AgTaO3 (R-3c); LAK; volume: 12.5 Å³/atom; vs measured: AgTaO3 (R3c): volume = 12.10 Å³/atom (diffraction)
PrCr4Fe6Si2 (C2/m); PBE; volume: 13.1 Å³/atom